Computed values

Ga5P4As [R3m] by GFN1-xTB (tight binding) => lowest ω_opt(Γ) (< 0 if imaginary) 44.82 cm⁻¹
L12 AgPt3 [Pm-3m] by SCAN (remark: doubtful) => mean carrier speed at the Fermi energy 4.324 10⁵ m/s
D022 TaPd3 by MACE-MPA-0 (machine-learned potential) => lowest ω_opt(Γ) (< 0 if imaginary) 103.2 cm⁻¹
fluorite-type In2Pt, at 1 GPa by DFT (PBEsol) => average volume per atom 21.4 Å3/atom; vs lab value: In2Pt (Fm-3m) at ambient pressure: volume = 21.48 Å³/atom (diffraction)